Computed values

Task: estimate the r²SCAN result for Au2Co2TeO6 in C2/m (+4.5% biaxial strain in the (010) plane, other dimensions held).
Answer: net spin moment 0.5 μB/atom

Task: estimate the rigid-ion Morse (force field) result for Al4ZrTiO10 in Amm2 (remark: without LO-TO splitting).
Answer: highest Γ-point phonon frequency 1066 cm^-1

Q: What does rVV10 give for CBr3F3Ge in C2/m (at 2 GPa)?
A: The V/N is 21 Å^3/atom.

Q: What does SevenNet-0 (machine-learned potential) give for intermetallic Rh5NiCu4 in P3m1, No. 156?
A: The V/N is 13 Å^3/atom.

Task: estimate the HSE result for Zr4HfWN6 in C2/m.
Answer: theoretical E_gap 0.0 eV

Task: estimate the r²SCAN result for hafnon (HfSiO4) (+1.5% uniaxial strain along [110]).
Answer: V/N 11 Å^3/atom
Experiment gives unstrained HfSiO4 (I41/amd) a volume of 10.73 Å³/atom (diffraction).

Q: What does r²SCAN give for FeNiF6 (iron nickel fluoride) in R-3, No. 148 (at 4 GPa)?
A: The V/N is 11 Å^3/atom.

Q: What does GGA-PBEsol give for Sn3Si2GeN8 in Cm, No. 8 (at 2.5 GPa) (remark: doubtful)?
A: The static dielectric constant ε_0 is 20.

Task: estimate the r²SCAN result for La4AgS7 in C2/m (+1.2% biaxial strain in the (010) plane).
Answer: length of lattice vector a 15.55 Å, lattice constant b 4.845 Å, c 10.83 Å, volumetric mass density 4.798 g cm⁻³, nearest-neighbor distance averaged over all atoms 2.691 Å and min. La–1NN distance 2.761 Å

Q: What does SevenNet-0 (machine-learned potential) give for SrCuSi2 (strontium copper silicide) in Cmcm, No. 63?
A: The V/N is 19 Å^3/atom.

Q: What does SevenNet-0 (machine-learned potential) give for intermetallic Fe3CoNi2 in C2/m, No. 12 (on the lattice of Fe3CoPd2) (remark: doubtful: it relaxed to a cell whose proportions differ from the given one's by over 8%)?
A: The polycrystalline shear modulus in the Voigt-Reuss-Hill approximation is 28.07 GPa, the polycrystalline Young's modulus (Hill) is 77.90 GPa, the Poisson's ratio (Voigt–Reuss–Hill average) is 0.387, the polycrystalline longitudinal sound velocity is 4.505 km s⁻¹, the polycrystalline shear wave velocity is 1.932 km s⁻¹ and the θ_D^el is 278.9 K.

Q: What does rSCAN give for ordered GeSe0.5Te0.5 in P2_1/m, No. 11 (+3.38% shear strain between [100] and [010])?
A: The theoretical E_gap is 0.3 eV.

Task: estimate the PET-OMAD-S (machine-learned potential) result for intermetallic Sr2In in P-62m, No. 189.
Answer: V/N 39 Å^3/atom

Task: estimate the GGA-PBEsol result for intermetallic NiAgCuAl in Pmmm, No. 47 (+3% biaxial strain in the (001) plane).
Answer: electronic DOS in a window of about ±0.2 eV centered on the Fermi energy 0.433 states/eV per atom, average v_F 5.726 10⁵ m/s and average in-plane stress (tensile positive) 4.783 GPa

Q: What does HSE give for TmBi2O4Cl in P4/mmm, No. 123?
A: The theoretical E_gap is 0.0 eV.

Q: What does PET-OMat-S (machine-learned potential) give for intermetallic Co2In in P6_3/mmc, No. 194 (remark: doubtful: the cell is unstable against strain in DFT)?
A: The polycrystalline shear modulus in the Voigt-Reuss-Hill approximation is 23.36 GPa, the polycrystalline Young's modulus (Hill) is 66.18 GPa, the elastic stiffness constant C11 is 181.2 GPa, the elastic stiffness constant C12 is 159.6 GPa, the elastic stiffness constant C13 is 54.21 GPa and the elastic stiffness constant C33 is 288.3 GPa.

Task: estimate the HSE result for La2TaNbO8 (lanthanum tantalum niobium oxide) in C2, No. 5.
Answer: length of lattice vector a 7.264 Å, lattice constant b 11.49 Å, c 5.162 Å, volumetric mass density 6.832 g cm⁻³, nearest-neighbor distance averaged over all atoms 1.972 Å and β (conventional cell) 129.9 °

Q: What does r2SCAN0 give for rock-salt BaS in Fm-3m, No. 225 (+2.4% biaxial strain in the (111) plane)?
A: The theoretical direct band gap is 4.102 eV.
In the lab, unstrained BaS (NaCl type, Fm-3m) shows a smallest direct gap of 3.94 eV (single crystal, 2 K, direct gap at X point).

Task: estimate the optB88-vdW result for Pb2Mg3SnS6 (lead magnesium tin sulfide) in P3m1, No. 156.
Answer: theoretical E_gap 0.2 eV

Task: estimate the GGA-PBEsol result for HgZn4S3Se2 in Imm2 (+1.2% biaxial strain in the (100) plane).
Answer: V/N 22 Å^3/atom

Q: What does PET-OMat-S (machine-learned potential) give for chalcopyrite AgAlSe2 in I-42d (+1.6% uniaxial strain along [110])?
A: The strain energy E_s is 0.963 meV per atom and the uniaxial stress σ (positive in tension) is 0.792 GPa.

Q: What does r2SCAN+D4 give for C18H14N2S4 in P21/c (-0.5% biaxial strain in the (100) plane)?
A: The V/N is 11 Å^3/atom.
In the lab, unstrained C18H14N2S4 (P21/c) shows a volume of 11.28 Å³/atom (295 K, diffraction).

Task: estimate the HSE result for AgCrP2S6 in P2/c (-2.4% uniaxial strain along [001]) (remark: not the ground state; doubtful: the step to a band edge, which was taken from another method's bands, may not hold here).
Answer: theoretical E_gap 2.2 eV
When unstrained AgCrP2S6 (P2/c) is measured, the optical gap is 1.32 eV (300 K, absorption onset from transmission and reflection).

Q: What does N12-SX give for Ge2Ga2S5 in P-3m1, No. 164 (-1.2% biaxial strain in the (0001) plane)?
A: The theoretical E_gap is 0.0 eV.